Calculated properties

We ran DFT (PBE) on rhombohedral TiTa<sub>6</sub>W (R3m, No. 160) and found that its density ρ is 15.37 g/cc, its E<sub>hull</sub> (compound itself excluded from the hull) is 22 meV per atom, its cohesive energy (E<sub>coh</sub>) is 7.81 eV atom⁻¹ and its electronic DOS g(E<sub>F</sub>) is 1.28 per eV per atom. When ZrO2 (P42/nmc) is calculated with vdW-DF3-opt2, the ω<sub>max</sub>(Γ) without LO-TO splitting is 637 cm⁻¹. As measured, it has a highest zone-centre phonon of 648 cm⁻¹ (tetragonal, powder, Raman spectroscopy). We ran DFT (PBEsol) on cubic LiPdBi (F-43m, No. 216) and found that its phonon-limited electrical resistivity at 300 K in the lowest-resistivity direction is 13.57 μΩ·cm, its ratio of the largest to the smallest principal resistivity is 1.00, its phonon-limited electrical resistivity at 77 K from the Ziman formula is 2.82 μΩ·cm, its temperature coefficient of the phonon-limited resistivity at 300 K is 0.35 % per K, its electron mean free time in the Drude model at 300 K is 8.1 fs and its plasma frequency (PBEsol) is 6.67 eV. When orthorhombic SrZnAsP (Imm2, No. 44) is calculated with r2SCAN meta-GGA, the ΔE<sub>f</sub> is -0.84 eV atom⁻¹. When cubic La<sub>6</sub>ScTl (Fm-3m, No. 225) is calculated with r2SCAN meta-GGA, the ΔE<sub>f</sub> is -0.12 eV atom⁻¹. When AlB2-type TiB<sub>2</sub> (P6/mmm, No. 191) is calculated with r²SCAN, harmonic, the lowest zone-centre optical mode frequency calculated with r2SCAN (negative if imaginary) is 520 cm⁻¹, the maximum Γ-point phonon frequency ω<sub>max</sub> (r²SCAN, no non-analytic term correction) is 892 cm⁻¹, the min. cell-doubling phonon freq. (r2SCAN, imaginary as negative) is 297 cm⁻¹, the frequency of the most unstable phonon mode from r2SCAN (negative, or 0 if all modes are stable) is 0 cm⁻¹, the maximum phonon energy ħω_max (r²SCAN) is 916 cm⁻¹ and the average phonon frequency (r2SCAN) is 556 cm⁻¹. We ran HSE06 hybrid DFT on cubic CsTi<sub>2</sub>O<sub>3</sub>F<sub>3</sub> (F-43m, No. 216) and found that its low-frequency dielectric constant is 17.1. When ThSbTe (P4/nmm) is calculated with DFT (PBEsol), the ρ(300 K) is 21.4 μΩ·cm. When tetragonal CsCd<sub>4</sub>As<sub>2</sub>I<sub>3</sub> (P4<sub>2</sub>/mmc, No. 131) is calculated with r²SCAN+rVV10, averaged at 300 K, the average hole effective mass is 0.65 m₀. We ran HSE06 hybrid DFT on K2ThSb2 (P-3m1) and found that its calculated E<sub>g</sub>^dir is 1.54 eV. When rhombohedral NaBiNb<sub>2</sub>S<sub>4</sub> (R-3m, No. 166) is calculated with r²SCAN+rVV10, the lowest principal plasma energy is 0.84 eV, the planar-surface α<sub>s</sub> is 57 %, the localized surface plasmon resonance quality factor −ε<sub>1</sub>/ε<sub>2</sub> at 633 nm is 0.00 and the reflectance (633 nm) is 43 %. When TaBe2B2 (I4/mmm) (compare: mixture) is calculated with RPBE, the volume calculated with the RPBE functional is 8.81 Å^3/atom and the energy of formation E<sub>f</sub> at the RPBE level is -0.396 eV atom⁻¹. We ran r2SCAN meta-GGA on triclinic Bi<sub>2</sub>Te<sub>5</sub>O<sub>13</sub> (P-1, No. 2) and found that its optical permittivity ε<sub>opt</sub> is 4.88. When BaIr2P2 (I4/mmm) is calculated with r2SCAN meta-GGA, the ΔE<sub>f</sub> is -0.98 eV atom⁻¹. When orthorhombic W<sub>2</sub>O<sub>3</sub>N<sub>2</sub> (Pmmn, No. 59) is calculated with r2SCAN meta-GGA, the ΔE<sub>f</sub> is -1.39 eV atom⁻¹. When orthorhombic Si<sub>2</sub>ON<sub>2</sub> (Pbcn, No. 60) is calculated with HSE06 hybrid DFT, the calculated E<sub>gap</sub> is 6.70 eV. We ran rev-vdW-DF2 on cubic GeTe (Fm-3m) and found that its density ρ is 6.21 g/cc and its E<sub>hull</sub> (compound itself excluded from the hull) is 16 meV per atom. In the lab, it shows a density of 6.14 g/cm³ (halite). We ran r2SCAN meta-GGA on monoclinic Pb<sub>2</sub>HgO<sub>2</sub>Br<sub>2</sub> (C2/m, No. 12) and found that its optical permittivity ε<sub>opt</sub> is 5.47. We ran PBE0 on orthorhombic Li<sub>2</sub>GeO<sub>3</sub> (Cmc2<sub>1</sub>, No. 36) and found that its volume per atom is 10.6 Å^3/atom. As measured, Li2GeO3 (Cmc21) has a volume of 10.66 Å³/atom (diffraction). We ran r²SCAN+rVV10 on CsYHgSe3 (Cmcm) and found that its ΔE<sub>f</sub> is -1.46 eV atom⁻¹. When CuInSi2As4 (I-4) is calculated with r²SCAN+rVV10, the volume per atom is 22.0 Å^3/atom. When AuCrS2 (R-3m) is calculated with HSE06 hybrid DFT, the calculated E<sub>g</sub>^dir is 2.52 eV. When MgNb2O5 (Cmcm) is calculated with DFT (PBEsol), the calculated E<sub>gap</sub> is 0.00 eV. When orthorhombic Ni<sub>3</sub>B (Pnma, No. 62) is calculated with r²SCAN, Reuss's bound at 300 K, the bulk modulus (Reuss bound) at 300 K calculated with r²SCAN is 237 GPa.